Calculated properties

- B2Ga2Al3P7 in R3m: GFN1-xTB (tight binding) (remark: without LO-TO splitting) highest Γ-point phonon frequency 650 cm^-1
- TiSnO4 in Cmmm: PBEsol frequency of the highest optical mode at Γ in the computed cell 761.1 cm^-1
- ScAgCr2O8 in I-4m2: PBEsol (remark: doubtful) static k value 19.4
- gamma-Si3N4, sheared by +5.4% between the [001] and [110] axes: MACE-MPA-0 (machine-learned potential) total energy per atom referenced to zero strain 26.54 meV/atom, shear stress τ 18.19 GPa
- NbW3 in Immm: vdW-DF2 density of electronic states g(E) within roughly 0.2 eV on either side of the Fermi level 0.431 states/eV per atom, structural energy difference relative to the Fm-3m form 8.34 meV/atom
- Ti4RhAu7 in C2/m: HISS total magnetic moment per atom 0.47 μB per atom
- ordered Si0.5Ge0.5 in Pmma, (010) in-plane biaxial strain of +3%: r2SCAN atomic volume 22.4 A^3/atom
- Lu2Y2GaN5 in R-3m: PBE0 elastic constant C33 372.9 GPa, elastic constant C44 93.89 GPa, Poisson's ratio from the Hill-averaged bulk and shear moduli 0.304, polycrystalline P-wave velocity 5.903 km s⁻¹, speed of sound (shear waves, polycrystal) 3.131 km s⁻¹, elastic Debye temperature θ_D 442.6 K
- MgBeZn2Te4 in P3m1: MS1 conduction-band effective mass 0.16 mₑ
- In2GaP3 in P3m1: PET-OMat-S (machine-learned potential) atomic volume 24.6 A^3/atom
- wurtzite InN in P63mc, -1.6% uniaxial strain along [11-20]: r2SCAN atomic volume 15.5 A^3/atom [observed: unstrained InN (P63mc): volume = 15.39 Å³/atom (diffraction)]
- Na2Hf2O5 in C2/m: DD-PBE0 computed minimum vertical band gap 6.639 eV
- In2Al5As4P3 in R3m, (0001) in-plane biaxial strain of -1%: PBE0+SOC computed VBM–CBM gap 2.00 eV
- Pt2Te2ClF3 in P1: r2SCAN+rVV10 G_H 12.25 GPa, VRH Young's modulus 32.27 GPa, frequency of the highest optical mode at Γ in the computed cell 427.1 cm^-1, Poisson's ratio from the Hill-averaged bulk and shear moduli 0.317
- PbSb2O6 in C2/m, on the lattice of PbV2O6: PBEsol average nearest-neighbor distance ⟨d_NN⟩ 1.944 Å, average distance from the Sb site to its 5 nearest neighbors 1.972 Å
- RuCu3 in I4/mmm: PET-MAD-S 1.6 (machine-learned potential) formation energy 0.25 eV/atom
- Au5AgZn in P4/mmm: r2SCAN+rVV10 (remark: doubtful: it includes the strain energy of another functional's geometry) formation energy -0.07 eV/atom
- Cs5AuO2Se in P4/mmm, in the Cs5AuO2Te lattice: LDA (remark: without LO-TO splitting) highest Γ-point phonon frequency 597 cm^-1
- Ti3SSe3Te2 in P3m1: rev-vdW-DF2 atomic volume 23.3 A^3/atom
- Cu3NiAl8 in Pm-3m, on the lattice of NiPt3Al8: PET-OMat-S (machine-learned potential) lowest ω_opt(Γ) (< 0 if imaginary) 132.8 cm^-1
- CsLi2TeBr in I4mm: PET-OMAD-S (machine-learned potential) atomic volume 29.8 A^3/atom
- Ag2PtF6 in R-3, +2.25% shear strain between [1-100] and [0001]: PBEsol computed VBM–CBM gap 2.15 eV
- CaAg3Ga2 in Cmmm, (001) in-plane biaxial strain of +2%: MS2 computed VBM–CBM gap 0.00 eV
- BaSrGe4P4 in P2/m: SCAN+rVV10 atomic volume 22.6 A^3/atom